Calculated properties

As measured, SrAl2O4 (P21) has an optical gap of 6.5 eV (onset of fundamental absorption in VUV spectra). Calculations on SrAl2O4 (P21) with HSE06 yield a computed least direct gap of 6.04 eV.
With HSE06, we obtain for K2Se5 (Cmcm) a computed least direct gap of 1.20 eV and a computed band gap with spin-orbit coupling of 1.13 eV.
Experiment gives GeSe (Pnma) a smallest direct gap of 1.15 eV (single crystal, room-temperature absorption). Experiment gives GeSe (orthorhombic, Pnma) a density of 5.6 g/cm³ (298 K). With HSE06, we obtain for GeSe (P63mc) a computed least direct gap of 2.82 eV, a density of 3.58 g/cm³ and an energy above competing phases of 83 meV/atom.
When SiC (cubic, F-43m) is measured, the smallest direct gap is 6.0 eV (300 K). With HSE06, we obtain for SiC (P63) a computed least direct gap of 3.38 eV.
Calculations on SrTh2B2O8 (R-3m) with HSE06 yield a computed least direct gap of 4.95 eV.
With HSE06, we obtain for In2Ga3O6N (P3m1) a computed least direct gap of 1.90 eV and a computed band gap with spin-orbit coupling of 1.89 eV.
With HSE06, we obtain for In5Ga3Te20 (I-4) a computed least direct gap of 1.52 eV and a computed band gap with spin-orbit coupling of 1.45 eV.
With HSE06, we obtain for BaB2Se6 (Cmce) a computed least direct gap of 2.63 eV.
With HSE06, we obtain for Mg5ZrTa2N8 (P-1) a computed least direct gap of 2.36 eV.
Calculations on Ag3CrO4 (C2) with HSE06 yield a computed least direct gap of 1.89 eV.
In experiments on TiBr2 (CdI2 type, P-3m1), the density is 4.66 g/cm³ (X-ray diffraction). With HSE06+D3, we obtain for TiBr2 (P63/mmc) a computed least direct gap of 1.75 eV, a density of 4.83 g/cm³ and an energy above competing phases of 88 meV/atom.
Calculations on GdRuZnB6 (Pbam) with HSE06 yield a computed least direct gap of 0.95 eV.
As measured, AgScSe2 (orthorhombic, AgErSe2 type, P212121) has a density of 5.33 g/cm³ (X-ray density). With HSE06, we obtain for AgScSe2 (P-3m1) a computed least direct gap of 2.26 eV, a density of 5.88 g/cm³ and an energy above competing phases of 7 meV/atom.
With HSE06, we obtain for Cs8AuTl6In5 (P63/m) a computed least direct gap of 0.92 eV and a computed band gap with spin-orbit coupling of 0.56 eV.
With HSE06, we obtain for V5S8 (C2/m) a computed least direct gap of 0.81 eV.
Calculations on Ag3HgPO4 (P1) with HSEsol yield a computed least direct gap of 2.46 eV, a density of 7.98 g/cm³ and an energy above competing phases of -2 meV/atom.
With HSE06, we obtain for SrCaTa4Si8O28 (P1) a computed least direct gap of 5.50 eV.
Calculations on ZnAl2HfN4 (Pmn21) with r2SCAN yield a computed least direct gap of 3.95 eV.
With r2SCAN+rVV10, we obtain for MgHgSi2As4 (I-4) a computed least direct gap of 1.18 eV.
Experimentally, (NO)(BF4) (rhombic, Pnma) has a density of 2.185 g/cm³ (298 K). With HSE06+D3, we obtain for (NO)(BF4) (P212121) a computed least direct gap of 4.95 eV, a density of 2.27 g/cm³ and an energy above competing phases of -74 meV/atom.
With HSE06, we obtain for GeBr4 (P21/c) a computed least direct gap of 4.25 eV and a computed band gap with spin-orbit coupling of 4.09 eV.
Calculations on GePS (P2221) with HSE06 yield a computed least direct gap of 2.69 eV.
Calculations on Ba12CoHf10NbO36 (R3m) with HSE06 yield a computed least direct gap of 3.68 eV and a computed band gap with spin-orbit coupling of 3.65 eV.
Calculations on RuSb2S (P21/c) with r2SCAN yield a computed least direct gap of 0.15 eV.
With HSE06, we obtain for CsDyS2 (R-3m) (remark: 4f levels left out) a computed least direct gap of 3.62 eV and a computed band gap with spin-orbit coupling of 2.93 eV.
With HSE06, we obtain for Be3PoTe2 (P3m1) a computed least direct gap of 3.33 eV.
With r2SCANh, we obtain for Bi2ZrTiO7 (P41) a computed least direct gap of 3.88 eV, a computed band gap with spin-orbit coupling of 3.57 eV, a density of 7.26 g/cm³ and an energy above competing phases of 42 meV/atom.
With HSE06, we obtain for Ga2Si2O7 (C2/c) a computed least direct gap of 5.98 eV and a computed band gap with spin-orbit coupling of 5.98 eV.
With HSE06, we obtain for SnSiO4 (P-1) a computed least direct gap of 3.35 eV.
Calculations on GeS2 (I-42d) with HSE06 yield a computed least direct gap of 3.85 eV.
Calculations on Be2SeS (P3m1) with HSE06 yield a computed least direct gap of 5.14 eV, a computed band gap with spin-orbit coupling of 3.93 eV, a density of 3.42 g/cm³ and an energy above competing phases of 26 meV/atom.
Calculations on KVO2 (C2/m) with r2SCAN+U yield a computed least direct gap of 1.33 eV.